formula, space group, case, theory, calculated band gap [eV], measured
niccolite (nickel arsenide), -, -, optB88-vdW, 0.00, "band gap 0 eV (niccolite, metallic, no gap)"
InAlP2, P3m1, -, DFT (PBEsol), 1.37, "Al0.5In0.5P (alloy, F-43m): smallest direct gap 2.61 eV (film, 6e+17 carriers per cm³, p-type cladding layer in laser structure, photoreflectance)"
InP (indium phosphide), -, uniaxially strained by +0.75% along [001], HSE06 hybrid DFT, 1.25, "unstrained InP (sphalerite, F-43m): band gap 1.35 eV (at Γ)"
cubic barium chloride, Fm-3m, -, PBE0@PBE, 7.72, -
O3-sodium cobalt oxide, R-3m, "+1% equibiaxial strain in (0001), other strain components zero", DFT (PBEsol), 0.79, -
hexagonal NaSnAs, P63mc, -, GW (G0W0 from PBE), 0.57, "band gap 0.65 eV (powder, diffuse reflectance)"
tetragonal Al2BSb3, I-4m2, -, HSE06@PBE, 0.69, -
TiP-type zirconium monoarsenide, -, -, DFT-LDA, 0.00, "band gap 0 eV (metallic, no gap)"
tetragonal InGaAl2P4, I-42m, -, SCAN, 1.95, -
rhombohedral SnGeSSe, R3m, biaxially strained by +1.5% in the (0001) plane, RPBE, 0.66, -
trigonal BeZnSeTe, P3m1, biaxially strained by +0.75% in the (0001) plane, HSE06@PBE, 2.16, -
ZnO (zinc oxide), -, "+2% [0001] uniaxial strain, lateral dimensions fixed", HSE06@PBE, 2.49, unstrained ZnO (P63mc): band gap 3.4 eV (298 K)
rhombohedral ordered Ga0.5Al0.5N, R3m, pressurized to 4.5 GPa, HSE06@PBE, 4.22, -
α-Ga2O3, R-3c, at 3 GPa, DFT (PBEsol), 2.81, "Ga2O3 (α, corundum, R-3c) at ambient pressure: band gap 5.1 eV"
wurtzite ZnTe, P63mc, +0.8% uniaxial strain along [0001], HSE06 hybrid DFT, 2.27, "ZnTe (P63mc): band gap 2.3 eV (nanostructure, micro-photoluminescence of single nanowires at room temperature)"
rhombohedral ordered Sc0.5Ga0.5N, R-3m, "+2% equibiaxial strain in (0001), other strain components zero", revTPSS, 1.47, -